First-principles data

formula, space group, system, lab value, theory, result
hexagonal BiHf2S, "P-6m2, hexagonal", -, -, r²SCAN, volume 20.5 Å^3/atom
orthorhombic InTeCl, "Pnnm, orthorhombic", -, -, r²SCAN+rVV10, me* 0.27 m₀
TlCuO, Cmcm, -, -, r²SCAN, net magnetization 0.00 μB per atom
AgGaO2, Pna21, -, band gap = 2.19 eV (powder), HSE06, calculated bandgap 1.85 eV
tetragonal InHgMg4, "P4/mmm, tetragonal", -, -, PBEsol, intrinsic resistivity at 300 K 7.2 micro-ohm cm
CsHfS2, R-3m, -, -, PBE, ρ 6.24 g cm⁻³; energy relative to competing phases 129 meV/atom; E_coh per atom 4.71 eV/atom; Fermi-level density of states 0.38 per eV per atom
monoclinic ordered K1.5Li0.5AuP, "C2/m, monoclinic", -, -, r²SCAN+rVV10, static εr 13.7
α-CaAlF5, C2/c, -, -, r²SCAN, ρ 2.95 g cm⁻³; energy relative to competing phases 5 meV/atom; E_coh per atom 5.46 eV/atom
tetragonal Ag2SrSi2, "I4/mmm, tetragonal", -, -, "PBEsol, quasi-harmonic to first order", "PBEsol coefficient of linear thermal expansion (CLTE) at 300 K, averaged over the three axes 15.3 10⁻⁶/K; mean linear CTE (300–1000 K, PBEsol) 16.0 10⁻⁶/K; GGA-PBEsol mean Grüneisen coefficient at 300 K 1.88"
trigonal Lu2O2Se, "P-3m1, trigonal", -, -, a fit to the RPA's screening (on r²SCAN's bands), inverse range of the dielectric screening 1.41 Å⁻¹
tetragonal La4PoO4Se, "P4/mmm, tetragonal", temperature: 300, -, "Boltzmann equation in PET-MAD, on a structure that the potential relaxed and DFT didn't", "κC/(κP + κC) at 300 K (phonon BTE, ML potential) 2 %; relative contribution of four-phonon processes to the scattering of heat-carrying modes at 300 K, from the Boltzmann transport equation with a machine-learned potential 12 %; MLIP-BTE mean free path Λ50 at 50% thermal conductivity accumulation at 300 K 26.4 nm"
rhombohedral MnCaAsH, "R-3m, rhombohedral", -, -, HSE06, calculated Eg^dir 2.35 eV
orthorhombic TlLi2, "Cmcm, orthorhombic", -, -, PBEsol, ρph(300 K) along the most conductive axis 13.32 micro-ohm cm; ρ_max/ρ_min over crystal directions 1.82; phonon-limited electrical resistivity at 77 K from the Ziman formula 3.41 micro-ohm cm; temperature coefficient of the phonon-limited resistivity at 300 K 0.36 % per K; electron momentum relaxation time at 300 K (Drude model) 8.5 fs; plasma frequency (PBEsol) 5.66 eV
orthorhombic Cs2PoSeS, "Imm2, orthorhombic", start: r²SCAN, -, GW (G0W0 from r²SCAN), calculated bandgap 1.66 eV
monoclinic TaCu2Li3O6, "C2/c, monoclinic", -, -, r²SCAN, formation energy from the elements -1.99 eV/atom
rhombohedral SbBr3, "R3c, rhombohedral", -, SbBr3 (phase not stated): density = 4.3 g/cm³ (298 K), r²SCAN+D3, ρ 4.16 g cm⁻³; energy relative to competing phases 24 meV/atom
Tl2TeSe2, Imm2, -, -, r²SCAN+rVV10, ρ 7.74 g cm⁻³; E_coh per atom 2.81 eV/atom; Fermi-level density of states 0.031 per eV per atom
monoclinic ZrICl, "C2/m, monoclinic", -, -, r²SCAN+rVV10, me* 1.16 m₀
triclinic KCO3, "P-1, triclinic", -, -, HSE06, calculated bandgap 6.69 eV
ThAu2Be2, I4/mmm, element: Au, -, "PBEsol, harmonic", Au RMS thermal displacement per Cartesian direction at 298 K from PBEsol 0.099 Å
orthorhombic AcPbO2Cl, "Cmcm, orthorhombic", -, -, r²SCAN, formation energy from the elements -2.57 eV/atom
tetragonal Cd2AuPtLa, "I4mm, tetragonal", -, -, r²SCAN, volume 22.7 Å^3/atom
orthorhombic BaH2S2, "Cmc2_1, orthorhombic", -, -, r²SCAN+rVV10, formation energy from the elements -1.06 eV/atom
rhombohedral Pb3Cs2, "R-3, rhombohedral", -, -, r²SCAN+rVV10, ρ 6.08 g cm⁻³; E_coh per atom 2.45 eV/atom; Fermi-level density of states 0.433 per eV per atom